CuAu-ordered In0.5Ga0.5Sb was studied in PET-OMAD-S (machine-learned potential), where its cell volume per atom equals 32 Å³ per atom.
Within LDA, alpha-Sn (Fd-3m) (+1.6% biaxial strain in the (110) plane) is found to have a cell volume per atom of 34 Å³ per atom. In experiments on unstrained Sn (Fd-3m), the volume is 34.19 Å³/atom (diffraction).
Within PBE, O3-type sodium cobalt oxide is found to have a cell volume per atom of 10 Å³ per atom.
Within PBEsol, layered LiCoO2 (R-3m) (-1% biaxial strain in the (10-10) plane) is found to have a cell volume per atom of 8 Å³ per atom. In the lab, unstrained LiCoO2 (R-3m) shows a volume of 8.06 Å³/atom (diffraction).
β-trilithium nitride (uniaxial strain ε = +3% along [1-100]) was studied in PET-MAD-S 1.6+D3(BJ) (machine-learned potential), where its cell volume per atom equals 8 Å³ per atom. Measurements on unstrained Li3N (P6/mmm) find a volume of 11.36 Å³/atom (diffraction).
Within PBE, PtRhCu2 (I-4m2) is found to have a cell volume per atom of 14 Å³ per atom.
Ti2AgAl (I4/mmm) was studied in PBEsol, where its cell volume per atom equals 16 Å³ per atom.
B1 potassium iodide (at 1 GPa) was studied in MS2, where its cell volume per atom equals 42 Å³ per atom. In the lab, KI (Fm-3m) at ambient pressure shows a volume of 44.09 Å³/atom (diffraction).